Calculated properties

Calculations on Tm3Al4 (Immm) with r2SCAN meta-GGA yield a D_calc of 6.70 g cm⁻³, an energy relative to competing phases of 38 meV/atom and a total DOS at the Fermi energy of 0.46 per eV per atom. With r2SCAN+rVV10, we obtain for HoInTe2 (R-3m, #166) (remark: 4f moments left out) a magnetic moment of 0.00 μB per atom. Calculations on a (141)-oriented surface of Ca2In2O5 (Pnma, #62) with r2SCAN meta-GGA yield a surface energy per unit area of 1.26 J m⁻². Calculations on Hf24MnSi15 (Imm2, #44) with DFT (PBEsol) (remark: the magnetic order is undecided) yield a magnetic moment of 0.00 μB per atom. With r2SCAN+rVV10, we obtain for Sc3SbS (C2/c, #15) a shear modulus μ of 43 GPa and a Young's modulus (Y) of 109 GPa. With r2SCAN+rVV10, we obtain for Na3Mg4Sn4 (Immm, #71) a D_calc of 3.64 g cm⁻³, an energy relative to competing phases of 49 meV/atom, a cohesive energy per atom of 2.45 eV atom⁻¹ and a total DOS at the Fermi energy of 0.41 per eV per atom. Calculations on chalcopyrite copper aluminum sulfide (I-42d, #122) with r2SCAN meta-GGA yield an area fraction of {001} facets in the Wulff shape of 0.0 %. Calculations on a (01-18)-oriented surface of Al2Ti5N3 (R-3m, #166) with r2SCAN meta-GGA yield a work function Φ of 3.47 eV. Calculations on Y2SiO5 (yttrium monosilicate) (C2/c, #15) with r2SCAN meta-GGA yield a volume per atom of 14.2 Å^3/atom. With r2SCAN meta-GGA, we obtain for LaZr4N4 (I4/m, #87) a shear modulus μ of 109 GPa and a Young's modulus (Y) of 271 GPa. Calculations on Ba5GeTa36O96 (C2, #5) with r2SCAN meta-GGA yield a volume per atom of 13.1 Å^3/atom. Calculations on Mg2In (P-62m, #189) with r2SCAN meta-GGA yield an incompressibility of 46 GPa. Calculations on AlSe (R-3m) with G₀W₀@r2SCAN yield a calculated E_g^QP (G₀W₀) of 2.30 eV. Calculations on a (201)-oriented surface of TiFeNi6 (P4/mmm, #123) with RPBE yield a DFT (RPBE) adsorption energy for H* of -0.62 eV. With r2SCAN, against HSE06's band edges, we obtain for the point defect Ni_i in 10H-carborundum (P3m1, #156) a donor ionization energy of 2.22 eV and a distance of the deepest charge transition level from the closer band edge of 0.68 eV. With an estimate of Ce³⁺'s light (PBEsol ΔSCF and a learned potential's force constants, scaled to measurement), we obtain for Tl3GdI6 (C2, #5) an estimated Ce³⁺ 5d→4f emission energy of 3.26 eV. Calculations on interstitial Ne in Co8Ni3 (C2/m) with r2SCAN meta-GGA (remark: with the framework broken) yield an interstitial neon binding energy of -7.63 eV. Calculations on Ga2S3 (gallium sesquisulfide) (R-3c, #167) with r2SCAN+rVV10 yield an E_form of -0.66 eV atom⁻¹. As measured, Ga2S3 (Cc) has a formation enthalpy of -516.3 kJ/mol (298 K). Calculations on Pt3Ge (I4/mcm, #140) with r2SCAN meta-GGA yield an E_form of -0.31 eV atom⁻¹. Calculations on Zr5Tl2C3 (R-3m, #166) with r2SCAN meta-GGA yield an elongation of the equilibrium crystal shape of 1, a flatness of the minimum-surface-energy crystal shape of 1.02, a largest {hkl} Wulff area fraction of 35 %, an average surface energy γ_avg of the Wulff particle of 1.791 J m⁻², a formation energy of a 5 nm nanoparticle of -0.565 eV atom⁻¹ and a sphericity of the Wulff shape of 0.91. Calculations on BaLaAuS3 (Cmcm, #63) with HSE06 hybrid DFT yield a calculated electronic band gap of 2.53 eV. With HSE06 hybrid DFT, we obtain for ZnInGaO4 (IGZO) (P21/m, #11) a magnetic moment of 0.00 μB per atom. With r2SCAN meta-GGA, we obtain for Ca6Zn2O (P21/c, #14) an incompressibility of 28 GPa. With r2SCAN meta-GGA, we obtain for LaNiO2 (P4/mmm, #123) a D_calc of 7.26 g cm⁻³, an energy relative to competing phases of 145 meV/atom, a cohesive energy per atom of 6.02 eV atom⁻¹ and a total DOS at the Fermi energy of 0.10 per eV per atom.